Computed values

compound	space group	system	experiment	theory	remark	result
Co1 Ni1 Si1 Sn1	P4mm, no. 99	(110) facet, 6.8 Å slab	-	DFT (PBE)	-	vacuum work function 4.41 eV
Rh (rhodium metal)	-	(0001) slab, thickness ≈ 11 Å, Co substituted for the outermost Rh	-	DFT (PBEsol)	-	vacuum work function 4.85 eV
δ-tungsten mononitride	P-6m2, no. 187	(11-20) facet, 5.7 Å slab	-	DFT (PBE)	-	density of states within about 0.2 eV of the Fermi energy 0.335 states/eV per atom
Ga8 S1 Se4 Te3	P3m1, no. 156	-	-	vdW-DF2	-	computed maximum gap around the Fermi energy 0.290 eV; computed energy of the lowest unoccupied state relative to the highest occupied state 0.290 eV
2H-gallium(III) phosphide	-	(10-10) facet, 10.0 Å slab	GaP (F-43m): ionisation energy 6.05 eV	DFT (PBEsol)	-	E_vac − E_VBM 5.23 eV
Mo1 S1 Se1	P-3m1, no. 164	2D sheet, N = 2 layers	-	DFT-LDA	-	conduction band minimum below the vacuum level 3.98 eV
Ru2PtNi2Al5	P4/mmm	-	-	DFT (PBEsol)	-	computed band gap Eg 0.00 eV
C4 Ge1 Si3 Sn2	Cm, no. 8	B-on-C substitution (B_{C}) (site 4 of 4), 1/12 substitution	-	DFT (PBEsol)	-	density of states within about 0.4 eV of the Fermi energy 0.096 states/eV per atom
K1 Na1 O6 Sb2	R3, no. 146	-	-	RPBE	-	K0 33 GPa
Al4P2AsSb	Cm	(010) surface, 6.1 Å film	-	PBE+D4	-	computed smallest direct gap 0.179 eV
Ir2 Si2 Ta1 Zr1	Pmn21, no. 31	(100) facet, 5.8 Å slab	-	DFT (PBE)	-	computed band gap Eg 0.00 eV
C2 Cr1 Ti1	R-3m, no. 166	neutral Ti-on-Cr antisite defect (Ti_{Cr}), pure-element reservoirs, 28-atom supercell	-	DFT-LDA	doubtful: it includes the strain energy of another functional's geometry	energy of formation -1.97 eV
Ir1 O4 W1	Cmmm, no. 65	(100) facet, 9.9 Å slab	-	DFT (PBE)	-	density of states within about 0.2 eV of the Fermi energy 0.622 states/eV per atom
Pb2WO5	C2/m	-	band gap 3.9 eV (powder, UV/Vis reflectance absorption edge)	DFT-LDA	-	computed maximum gap around the Fermi energy 2.808 eV; computed energy of the lowest unoccupied state relative to the highest occupied state 2.808 eV
Fe1 La1 O6 Sr2	R-3, no. 148	K-on-Sr substitution (K_{Sr}), 1/6 substitution	-	DFT (PBE)	-	a-axis length 5.953 angstrom; c lattice constant 14.03 angstrom; average nearest-neighbor distance at the 6-coordinate dopant site 2.854 angstrom; change in average atomic volume 0.773 %
Ag2PbGeS4	Aem2	-	-	DFT-LDA	-	density of states within about 0.4 eV of the Fermi energy 0.125 states/eV per atom
Al1 Ge1 Y1	Cmcm, no. 63	(010) facet, 15.5 Å slab	-	DFT (PBEsol)	-	avg. NN distance rNN 2.795 angstrom; film thickness (nucleus to nucleus) 13.80 angstrom; smallest interatomic separation 2.717 angstrom
Mo2 P4 Ta1 W1	Pmm2, no. 25	(001) biaxial strain ε∥ = -0.8%, ordered-cell indexing	-	DFT (PBE)	-	density of states within about 0.4 eV of the Fermi energy 0.381 states/eV per atom
S5 Se1 Ti6	P-6m2, no. 187	Te-on-S substitution (Te_{S}) (site 2 of 3), dopant: Te, 5%	-	DFT (PBEsol)	doubtful: the average over energy may be far from the value at the Fermi level itself, and can even change the other way	density of states within about 0.4 eV of the Fermi energy 0.595 states/eV per atom
CdZn2S2Se	Imm2	(100) surface, 6.0 Å film	-	revPBE	-	computed band gap Eg 2.25 eV
C2 Hf1 Ti1	P4/mmm, no. 123	(110) facet, 11.2 Å slab	-	MACE-MPA-0 (machine-learned potential)	-	surface energy per unit area 2.00 J/m²
CsCl-type SiRu	-	-	-	DFT (PBE)	-	density of states within about 0.4 eV of the Fermi energy 0.155 states/eV per atom
Al1 N3 Ti2	P-1, no. 2	neutral N monovacancy (V_{N}) (site 3 of 4), cell size N_atoms = 36	-	DFT (r2SCAN)	-	average outward relaxation of the first-neighbor shell around the defect 0.059 angstrom; maximum host-atom displacement Δr_max 0.102 angstrom
Ti6BGaSi	P-6	-	-	DFT (PBE)	doubtful	density of states within about 0.4 eV of the Fermi energy 0.916 states/eV per atom